{"formula": "Li2CdPd", "sg": "No. 225", "xc": "PBEsol", "a [Å]": 6.165, "mass per unit volume [g/cc]": 6.597, "average nearest-neighbour interatomic distance [Å]": 2.669, "average distance from Pd to its 8 nearest neighbors [Å]": 2.669}
{"formula": "HfSi2N4", "sg": "Cc", "xc": "PBE", "a [Å]": 6.260, "b-axis lattice constant [Å]": 9.674, "c lattice constant [Å]": 5.719}
{"formula": "BTaO4", "sg": "I41/amd", "case": "Cd substituting for B, 1 in 6", "xc": "PBEsol", "a [Å]": 6.275, "c lattice constant [Å]": 5.642, "avg. dopant–NN distance (4 neighbors) [Å]": 2.059, "ΔV/V (per-atom volumes) [%]": 4.369}
{"formula": "WTeS", "sg": "No. 12", "case": "In_{W} (site 2 of 2), 25% In", "xc": "PBE+D3(BJ)", "a [Å]": 27.27, "b-axis lattice constant [Å]": 3.350, "c lattice constant [Å]": 5.877, "avg. dopant–NN distance (3 neighbors) [Å]": 2.487, "ΔV/V (per-atom volumes) [%]": 6.222}
{"formula": "TlH", "case": "sheet", "xc": "PBE", "a [Å]": 3.600, "out-of-plane distance between the outermost atoms [Å]": 2.982, "average distance from H to its 5 nearest neighbors [Å]": 2.569}
{"formula": "BeAgGaS3", "sg": "No. 2", "xc": "LDA", "a [Å]": 6.444, "b-axis lattice constant [Å]": 6.458, "c lattice constant [Å]": 7.187, "mass per unit volume [g/cc]": 4.155, "average nearest-neighbour interatomic distance [Å]": 2.156, "minimum interatomic distance [Å]": 2.028}
{"formula": "CsYCdSe3", "sg": "No. 63", "case": "Al_{Cd}, 25% Al", "xc": "r²SCAN", "a [Å]": 4.282, "b-axis lattice constant [Å]": 16.12, "c lattice constant [Å]": 11.13, "avg. dopant–NN distance (4 neighbors) [Å]": 2.395, "ΔV/V (per-atom volumes) [%]": -0.255}
{"formula": "copper chromium disulfide", "sg": "No. 160", "xc": "PBEsol", "a [Å]": 3.462, "c lattice constant [Å]": 18.13, "experimental value": "a = 3.48, c = 18.697 Å (synchrotron powder diffraction)"}
{"formula": "W2SSeTe2", "sg": "No. 156", "case": "As_{S}, 1 in 4", "xc": "r2SCAN+rVV10", "a [Å]": 3.407, "c lattice constant [Å]": 13.47, "avg. dopant–NN distance (3 neighbors) [Å]": 2.537, "ΔV/V (per-atom volumes) [%]": 0.578}
{"formula": "Mo2S3Se", "sg": "Pm", "xc": "PBE+D3(BJ)", "a [Å]": 7.098, "b-axis lattice constant [Å]": 3.185, "c lattice constant [Å]": 9.614, "mass per unit volume [g/cc]": 5.681, "average nearest-neighbour interatomic distance [Å]": 2.417, "interaxial angle β in the conventional cell [deg]": 99.08}
{"formula": "beta-tin(IV) nitride", "sg": "No. 176", "xc": "PBE", "a [Å]": 8.941, "c lattice constant [Å]": 3.472}
{"formula": "ordered PbSe0.5Te0.5", "sg": "No. 2", "case": "As_{Se}, 1 in 8", "xc": "r²SCAN", "remark": "doubtful: the cells may differ in a second way, such as a distortion that only some of them made, so their differences needn't come from the stated change", "a [Å]": 4.478, "b-axis lattice constant [Å]": 7.786, "c lattice constant [Å]": 7.767, "ΔV/V (per-atom volumes) [%]": -0.685}
{"formula": "Li3Cu2O4", "sg": "No. 12", "xc": "PBE", "a [Å]": 10.30, "b-axis lattice constant [Å]": 2.773, "c lattice constant [Å]": 7.340, "interaxial angle β in the conventional cell [deg]": 113.0, "experimental value": "a = 9.946, b = 2.778, c = 7.26 Å (powder, diffraction, on the paper's own axes)"}
{"formula": "PtNiGeSi", "sg": "No. 11", "xc": "r²SCAN", "a [Å]": 5.317, "b-axis lattice constant [Å]": 3.551, "c lattice constant [Å]": 6.043, "mass per unit volume [g/cc]": 10.32, "average nearest-neighbour interatomic distance [Å]": 2.367, "interaxial angle β in the conventional cell [deg]": 90.07}
{"formula": "In2AlAsSb2", "sg": "P3m1", "case": "Sn substituting for Al, 1 in 4", "xc": "r²SCAN", "a [Å]": 4.487, "c lattice constant [Å]": 10.90, "avg. dopant–NN distance (4 neighbors) [Å]": 2.845, "ΔV/V (per-atom volumes) [%]": 2.318}
{"formula": "CaMg4Y", "sg": "F-43m", "case": "Cd substituting for Mg, 1 in 16", "xc": "PBEsol", "a [Å]": 8.543, "avg. dopant–NN distance (6 neighbors) [Å]": 2.985, "ΔV/V (per-atom volumes) [%]": -1.130}